Computed values

DFT (r2SCAN) gives AcGa2BO6 [C2/c] a mean Bader charge (Ga) of 1.95 e, a mean Bader charge (Ac) of 2.37 e, a mean Bader charge (B) of 2.45 e and a mean Bader charge (O) of -1.45 e.
r²SCAN+U gives NiCo2AsO6 [R3] an elastic constant (C15) of 4.0 GPa.
DFT (r2SCAN) predicts that AgPd2AuO4 [P2/m] has a bulk over shear modulus of 3.68, a longitudinal sound speed of 4.64 km/s, a transverse sound speed of 2.07 km/s, a mean sound speed of 2.34 km/s, a Debye temperature of 295 K and a minimum lattice thermal conductivity of 0.88 W/(m K).
hybrid DFT (HSE06) gives SnSO4 [P-1] a calculated least direct gap of 5.26 eV, a calculated band gap with spin-orbit coupling of 4.86 eV and a calculated least direct gap with spin-orbit coupling of 5.21 eV.
DFT (r2SCAN) predicts that MnAu2Zn8 [Immm] has a magnetisation of 0.24 T and a spin polarisation at Fermi level of -14 %.
r²SCAN+U+rVV10 predicts that KNaFeBr4 [P21] has a nearest neighbours (Fe–Br) of 2.44 Å, a nearest neighbours (Na–Br) of 3.02 Å and a nearest neighbours (K–Br) of 3.24 Å.
hybrid DFT (HSE06) gives Sr4Cu6F19 [I23] a calculated gap of one spin of 6.61 eV.
r²SCAN+rVV10 predicts that RbAgOsCl6 [P1] has a formation energy of -1.0 eV per atom.
r²SCAN+rVV10 gives C8H5LiO4 [P21/c] a formation energy of -0.6 eV per atom.
r²SCAN+rVV10 shifted to the HSE06 gap gives Rb4La3SbS8 [R-3m] a refractive index at long wavelengths of 2.32, an electronic permittivity of 5.40, a refractive index at 589 nm of 2.51, a birefringence at long wavelengths of 0.177, a birefringence at 589 nm of 0.253 and a Abbe number of 8.3.
r²SCAN+rVV10 gives Rb2CeNpS4 [P2/m] an energy above hull of 0.0 meV/atom, a cohesive energy of 4.93 eV/atom and a density of 4.82 g/cm³.
DFT (r2SCAN) gives Sm2EuBeO5 [P21/c] a volume of 12 Å³ per atom. Experiment gives it a volume of 12.15 Å³/atom (diffraction).
DFT (r2SCAN) predicts that Pb4CdF10 [R-3m] has an electron density of states mass of 1.7 m_e, an effective density of conduction states at 300 K of 5.7e+19 per cm³, a distance to the next conduction band of 1.16 eV, a hole mass of 6.7 m_e, a hole density of states mass of 18 m_e and an effective density of valence states at 300 K of 1.9e+21 per cm³.
DFT (r2SCAN) gives Ti2CrPt [P4/mmm] a colour CIELAB (L*) of 78, a colour CIELAB (a*) of 2, a colour CIELAB (b*) of -1 and a colour CIELAB (C*) of 2.
DFT (r2SCAN) gives AcRuGeN [P4/nmm] a nearest neighbours (Ge–N) of 1.93 Å, a nearest neighbours (Ru–Ge) of 2.42 Å and a nearest neighbours (Ac–N) of 2.51 Å.
DFT (r2SCAN) predicts that Zr2Mo [Fd-3m] has a volume of 21 Å³ per atom.
DFT (r2SCAN) gives Mo3Cr3C [Fd-3m] a mean Bader charge (Mo) of 0.47 e, a mean Bader charge (Cr) of 0.07 e and a mean Bader charge (C) of -1.61 e.
r²SCAN with spin–orbit coupling predicts that B6N6H10 [C2/c] has a valence spin splitting of 0.00 meV, a valence spin splitting coefficient α of 0.00 eV Å, a conduction spin splitting of 0.00 meV and a conduction spin splitting coefficient α of 0.00 eV Å.
r²SCAN+U gives Sr2MnTiO5 [Ima2] a log moment slope with log volume of 0.07 and a hydrostatic bulk modulus of 120 GPa.
r²SCAN+rVV10 gives CsYGeCl6 [P312] a distance to the next valence band of 1.34 eV.
DFT (r2SCAN) predicts that Ba2PaIrO6 [Fm-3m] has a volume of 15 Å³ per atom.
DFT (r2SCAN) gives La6Al2CO [Fm-3m] a permittivity at 633 nm (ε1) of -7.4 and a permittivity at 633 nm (ε2) of 18.
DFT (r2SCAN) predicts that NaSrPd4 [F-43m] has a permittivity at 633 nm (ε1) of -7.5 and a permittivity at 633 nm (ε2) of 17.
DFT (r2SCAN) gives RhPt3Cu [P21/m] a magnetisation of 0.23 T and a spin polarisation at Fermi level of 16 %.